Calculations on Sc3AlO in P63/mmc with MS-PBEl yield a volume of 17.6 Å³/atom.
With r2SCAN, we obtain for tetragonal Mg2HgZn2Se5 in I-4m2 (external pressure of 2 GPa) (remark: without LO-TO splitting) a top optical phonon of 347 cm-1.
Calculations on tetragonal Cu2ZnHfS4 in I-42m (under biaxial strain of +1.6% in the (001) plane) with PBEsol+U yield an energy relative to the unstrained cell of 2.310 meV/atom and a mean in-plane stress, positive in tension of 1.257 GPa.
Calculations on Zn2P2O7 in C2/c with r2SCAN yield a density of 4.147 g/cm³, a mean distance to the nearest neighbour of 1.602 Å, a lattice constant a of 6.780 Å, a lattice constant b of 8.258 Å, a lattice constant c of 9.124 Å and a β of the conventional cell of 107.2 °. As measured, Zn2P2O7 (C2/c) has a density of 4.1 g/cm³ (α, directly measured density) and b = 8.273 Å (powder XRD, on the paper's own axes).
With PET-OMAD-S (machine-learned potential), we obtain for Ga4PSb3 in Cmmm a volume of 21.5 Å³/atom.
Calculations on cubic Ba2LuAuO6 in Fm-3m with AM05 yield a computed smallest direct gap of 1.437 eV.
With PET-OMat-S (machine-learned potential), we obtain for orthorhombic Mg3HfZr2Ni6 in Immm a volume of 15.1 Å³/atom.
With LDA, we obtain for In2Al3P4Sb in R3m an energy of formation of -0.31 eV/atom.
Calculations on orthorhombic Ti2TaNbC4 in Pmmm with r2SCAN yield a volume of 10.7 Å³/atom.
With LDA, we obtain for orthorhombic La2PdIrIn4 in Amm2 (remark: doubtful: it includes the strain energy of another functional's geometry) an energy of mixing from LaIrIn2 and LaPdIn2 in the Cmcm structure of 5.980 meV/atom.
With PBEsol, we obtain for Ta2Ru6AlZn3 in I4mm a volume of 14.0 Å³/atom.
Calculations on tetragonal ScGeS in P4/nmm with rev-vdW-DF2 yield an energy of formation of -1.35 eV/atom.
Calculations on Cs5HBr3F in Cm with r2SCAN+D3(BJ)-ATM+SOC (remark: doubtful: it includes the strain energy of another functional's geometry) yield an energy of mixing from Cs5HF4 and Cs5HBr4 in the C2/m structure of 26.91 meV/atom.
With PBEsol, we obtain for rhombohedral TaMo4 in R-3m a lowest optical phonon at the zone centre (negative if imaginary) of 179.1 cm⁻¹.
Calculations on monoclinic TiReSn2S8 in C2/m with PET-MAD-S 1.6 (machine-learned potential) (remark: without LO-TO splitting) yield a top optical phonon of 386 cm-1.
With HSE06, we obtain for tetragonal Sc2CuAg2 in I4/mmm a computed band gap of 0.00 eV.
With HSE06, we obtain for rhombohedral MgLa2FeO6 in R-3 a net moment of 0.20 μB/atom.
Calculations on trigonal RbLiSnCl6 in P312 with HSE06 yield a volume of 30.7 Å³/atom.
Calculations on orthorhombic Cd2HgZnTe3S in Pmm2 with r2SCAN+D3(BJ)+SOC yield a volume of 30.1 Å³/atom.
Calculations on orthorhombic BaSeI in Immm with MVS yield a computed band gap of 2.74 eV.
Calculations on Fe2Pt3 in I4/mmm with AM05 yield a density of states within about 0.2 eV of the Fermi level of 0.723 states/eV per atom, a spin polarisation near the Fermi level of -36.09 % and a largest spin moment on one atom of 2.963 μB.
Calculations on KHg2-type SrAl2 with PBEsol yield a volume of 24.4 Å³/atom.
With vdW-DF2, we obtain for beta-GaSe in P6_3/mmc (external pressure of 2 GPa) a volume of 26.3 Å³/atom. In the lab, GaSe (P63/mmc) at ambient pressure shows a volume of 24.24 Å³/atom (diffraction).
Calculations on trigonal CaSn2Se3 in P-3m1 with r2SCAN+SOC yield a hole mass (harmonic mean over directions) of 0.157 m_e.